full-Heusler Co<sub>2</sub>CrGe, (111) surface plane / DFT (r2SCAN) / surface energy 2.53 J/m²
Al<sub>9</sub>Co<sub>2</sub>K (space group P6/mmm) / DFT (r2SCAN) / shear modulus 61 GPa / Young's modulus 147 GPa
BaF<sub>6</sub>Ti (space group R-3m) / DFT (r2SCAN) / shear modulus 27 GPa / Young's modulus 70 GPa
AgBa<sub>2</sub>O<sub>5</sub>P (space group Pbcm) / DFT (r2SCAN) / bulk modulus 54 GPa
Ca<sub>4</sub>MgSe<sub>5</sub> (space group I4/m) / DFT (r2SCAN) / density 3.85 g/cm³ / energy above competing phases 27 meV/atom / cohesive energy 4.40 eV/atom
P (space group P2<sub>1</sub>/m) / hybrid DFT (HSE06) / calculated band gap 2.69 eV [observed: P (black phosphorus (orthorhombic), Cmce): band gap = 0.33 eV (4.4 K, scanning tunneling spectroscopy)]
Br<sub>32</sub>HgLi<sub>8</sub>Sn<sub>11</sub> (space group C2/m), (001) surface plane / DFT (r2SCAN) / surface energy 0.06 J/m²
Nd<sub>2</sub>O<sub>12</sub>Te<sub>3</sub> (space group C2/c) / DFT (r2SCAN) / shear modulus 44 GPa / Young's modulus 114 GPa
La<sub>2</sub>Ru<sub>2</sub>SnTeZr<sub>3</sub> (space group P4/nmm) / DFT (r2SCAN) / density 7.32 g/cm³ / energy above competing phases 33 meV/atom / cohesive energy 5.72 eV/atom / states at Fermi level 0.32 per eV per atom
Li<sub>3</sub>SiTe<sub>3</sub> (space group P-31m) / r2SCAN+rVV10 / formation energy -0.68 eV per atom
BMn<sub>6</sub>NZn<sub>2</sub> (space group Fm-3m) / DFT (r2SCAN) / shear modulus 82 GPa / Young's modulus 195 GPa
GeHf<sub>2</sub>S<sub>4</sub>Se (space group P3m1) / hybrid DFT (HSE06) / calculated least direct gap 1.80 eV / calculated band gap with spin-orbit coupling 1.21 eV / density 4.92 g/cm³ / energy above competing phases 20 meV/atom
Ge<sub>2</sub>Ni<sub>2</sub>Pd (space group P4/nmm), (001) surface plane / the study of adsorption in HSE06+D4 (starting from r2SCAN's structures) / adsorption energy of CO by HSE06+D4 -0.18 eV
YPd3S4 (space group Pm-3n), (211) surface / RPBE / adsorption energy of O by RPBE 0.77 eV / adsorption energy of CO by RPBE -0.86 eV / adsorption energy of O less that of CO by RPBE 1.63 eV
Sr3Si2As4 (space group C2/c) / r2SCAN+rVV10 / net magnetic moment 0.00 μB per atom
NbOsSb (space group P-62m) / DFT (r2SCAN) / formation energy 0.13 eV per atom
MnNaO<sub>4</sub>Y (space group Pbcm) / a learned potential, on slabs that it relaxed and DFT didn't / mean surface energy of the equilibrium shape, from slabs that a learned potential relaxed and DFT didn't 0.78 J/m² / share of the equilibrium shape on its main form of face, from slabs that a learned potential relaxed and DFT didn't 58 % / flatness of the equilibrium shape, from slabs that a learned potential relaxed and DFT didn't 2.6 / elongation of the equilibrium shape, from slabs that a learned potential relaxed and DFT didn't 1 / sphericity of the equilibrium shape, from slabs that a learned potential relaxed and DFT didn't 0.77
NbPd3Te (space group Pmmm) / DFT (r2SCAN) / bulk modulus 48 GPa
Pd3NaAsP5 (space group No. 15) / DFT-PBEsol / shear modulus 46 GPa / Young's modulus 119 GPa
chalcopyrite AgGaS2 (space group I-42d) / DFT (r2SCAN) / density 4.66 g/cm³ / energy above competing phases -71 meV/atom / cohesive energy 3.52 eV/atom [observed: density = 4.72 g/cm³ (chalcopyrite, X-ray)]
AgPd<sub>3</sub>Sn<sub>4</sub> (space group P6<sub>3</sub>/mmc) / DFT (r2SCAN) / net magnetic moment 0.00 μB per atom
Ti24Nb25Ge23 (space group Pm) / DFT (r2SCAN) / net magnetic moment 0.00 μB per atom
ordered CuInSe<sub>1.5</sub>S<sub>0.5</sub> (space group C2) / hybrid DFT (HSE06) / calculated least direct gap 0.88 eV / calculated band gap with spin-orbit coupling 0.82 eV [observed: CuInSe1.5S0.5 (alloy, I-42d): band gap = 1.1 eV (film, 295 K, optical transmission)]
Fe<sub>14</sub>In<sub>4</sub>Mn<sub>4</sub>Sc<sub>3</sub>Sn<sub>14</sub> (space group Amm2) / DFT (r2SCAN) / formation energy -0.10 eV per atom
NiPb<sub>3</sub>Pd (space group Pnma) / DFT-PBEsol / shear modulus 25 GPa / Young's modulus 69 GPa
LaMg<sub>2</sub>N<sub>4</sub>P (space group I-42m) / hybrid DFT (HSE06) / volume 12.2 Å³ per atom
BaMgO<sub>2</sub> (space group P3<sub>1</sub>21) / r2SCAN+U / shear modulus 43 GPa / Young's modulus 110 GPa
Ge<sub>6</sub>Nb<sub>5</sub>Sb<sub>5</sub>TeTi (space group P4mm) / DFT (r2SCAN) / net magnetic moment 0.00 μB per atom
RbFe(CO3)(SeO3) (space group R3), (01-12) surface / r2SCAN+U+rVV10 / surface energy 0.42 J/m²
Ga<sub>2</sub>Se<sub>4</sub>Zn (space group C2) / r2SCAN+rVV10 / density 5.21 g/cm³ / energy above competing phases 16 meV/atom / cohesive energy 3.40 eV/atom [observed: Ga2Se4Zn (defect chalcopyrite, I-4): density = 5.21 g/cm³ (structure assignment uncertain)]
Lu7ScHf6N14 (space group R-3) / DFT-PBEsol / net magnetic moment 0.00 μB per atom
Mg<sub>5</sub>Mo<sub>6</sub>O<sub>15</sub> (space group I-4m2), (310) surface plane / DFT (r2SCAN) / surface energy 1.26 J/m²